DFT results

Compound, Symmetry, System, Method, Remark, Result, expt.
Sc5GeSe5, C2/m, -, "r2SCAN, for the best-conducting or the mean polarisation", -, ħω_p of the lowest plasmon (most conductive polarisation or polarisation average) 0.90 eV, -
cubic antiperovskite Sr3SnO, -, (110) surface, r2SCAN, -, surface energy per unit area 0.73 J m⁻², -
LaCCl, C2/m, -, r2SCAN, -, maximum phonon frequency ω_max at the Gamma point (no NAC) 1489 cm-1, -
Hf2V2C3, C2/m, -, r2SCAN, -, ΔHf -0.84 eV/atom, -
Rh7Ir2, P-3m1, (0001) surface, r2SCAN+rVV10, -, work function Φ 5.24 eV, -
LaNiI, P-3m1, -, r2SCAN+rVV10, -, density ρ 6.12 g cm⁻³; energy relative to competing phases 31 meV per atom; E_coh 4.49 eV/atom, -
Ba2SiTe4, P21/m, -, r2SCAN, -, G 11 GPa; Young's modulus 28 GPa, -
TaNbO2N2, P21, (11-1) surface, r2SCAN, -, surface energy per unit area 1.40 J m⁻², -
Zn2GeSiP4, I-4, -, HSE06, -, calculated Eg^dir 2.07 eV, -
double perovskite Ba2ErSbO6, -, -, HSE06, -, cell volume per atom 14.7 Å^3/atom, volume 14.80 Å³/atom (diffraction)
Sr2Ir2Ge, C2/c, -, r2SCAN, -, ΔHf -0.56 eV/atom, -
AsS2, P21, -, "a photodiode's simulation (drift-diffusion, with HSE06's gap and AMSET on r2SCAN's bands)", -, efficiency-bandwidth product 0.00 GHz, -
Sr3MgIn, Cmcm, -, r2SCAN+rVV10, -, cell volume per atom 38.1 Å^3/atom, -
Hf2Se, Pnnm, -, r2SCAN+rVV10, -, G 73 GPa; Young's modulus 186 GPa, -
Pr2CF2, P-3m1, -, BSE on r2SCAN, -, linear dichroism at the C 1s absorption edge 1.37 Mb; BSE core-exciton binding energy of the first C K-edge peak -2.4 eV, -
SbAs2Se6, C2/c, -, r2SCAN+rVV10, -, ΔHf -0.05 eV/atom, -
3R-calcium disilicide, -, -, optB86b-vdW, -, density ρ 2.41 g cm⁻³; energy relative to competing phases -14 meV per atom; total DOS at the Fermi energy 0.24 per eV per atom, "CaSi2 (C12, R-3m): density 2.5 g/cm³"
Er2GeSi2, Immm, -, r2SCAN, -, G 58 GPa; Young's modulus 143 GPa, -
LiBeSb, P63mc, -, r2SCAN, -, "a-axis lattice thermal conductivity at 300 K (r2SCAN, phonon BTE) 8.87 W/(m K); component of the lattice thermal conductivity tensor along b at 300 K (DFT-r2SCAN, BTE) 8.87 W/(m K); r2SCAN BTE lattice thermal conductivity along c at 300 K 10.53 W/(m K); cutoff MFP giving half of the total lattice thermal conductivity at 300 K by the BTE with the r2SCAN meta-GGA 40.3 nm; lattice contribution to the thermal conductivity at 300 K (directional average, single isotope per element, r2SCAN + BTE) 9.60 W/(m K); 4ph scattering rate Γ_4ph normalised by the total rate for heat-carrying modes at 300 K (BTE with r2SCAN force constants) 16.5 %", -
SiAs4Se8, C222, -, r2SCAN+rVV10, -, ΔHf -0.10 eV/atom, -
CaZn2BeO4, I-42m, -, r2SCAN, -, cell volume per atom 10.7 Å^3/atom, -
YMoO3, Pnma, -, r2SCAN+U+rVV10, -, lowest optical phonon frequency at Γ 66 cm-1, -
LaRhF6, R-3, (11-23) surface, r2SCAN, may be polar, surface energy per unit area 0.91 J m⁻², -
Pr4Ni2InB6, R-3m, -, r2SCAN, -, cell volume per atom 15.7 Å^3/atom, -
sillenite-type bismuth silicon oxide, -, (211) surface, r2SCAN, -, surface energy per unit area 0.59 J m⁻², -
Sb3Te2S2, C2/m, -, G₀W₀@r2SCAN, -, G0W0 electron lifetime at 2 eV 6.0 fs; G0W0 electron inelastic mean free path at 2 eV 3.6 nm; G0W0 electron inelastic mean free path at 5 eV 1.52 nm; hot-hole lifetime at 2 eV (G0W0) 13.0 fs; hot-hole inelastic mean free path λh at 2 eV from one-shot GW 5.3 nm, -
YSi2, Cmmm, -, r2SCAN, -, bandwidth of hyperbolic dispersion 0.00 eV; chroma 4; CIE 1976 lightness (L*) 82; colour coordinate a* 1; yellowness (b*) 4; lowest principal plasma energy 2.81 eV, -
Ga2SnTe, I-42d, -, "r2SCAN+rVV10, harmonic", -, softest cell-doubling zone-boundary phonon in r2SCAN (imaginary frequencies given as negative) 37 cm-1; r2SCAN maximum zone-center phonon frequency without the nonanalytic correction 245 cm-1; lowest zone-centre optical mode frequency calculated with r2SCAN (negative if imaginary) 48 cm-1; centre of gravity of the r²SCAN vibrational density of states 134 cm-1; zero-point energy (r2SCAN) 24.9 meV per atom; upper edge divided by lower edge of the lowest-frequency gap in the r2SCAN phonon spectrum (set to 1 without a gap) 1.1, -
chalcopyrite TlCuS2, I-42d, -, r2SCAN, -, density ρ 6.19 g cm⁻³; energy relative to competing phases 1 meV per atom; E_coh 3.29 eV/atom; total DOS at the Fermi energy 0.02 per eV per atom, density 6.32 g/cm³ (chalcopyrite)
Y3Mg2Os, Cmmm, -, r2SCAN, -, total magnetic moment per atom 0.00 μB per atom, -
BaNi2Sc8O15, Cmc21, -, r2SCAN+U, the magnetic order is undecided, max. atomic moment 1.68 μB; μ_0M_s 0.00 T; energy advantage of parallel spin alignment over the best alternative arrangement -1 meV per magnetic atom, -
Ca2BiMnO6, P21/c, -, r2SCAN, -, G 70 GPa; Young's modulus 181 GPa, -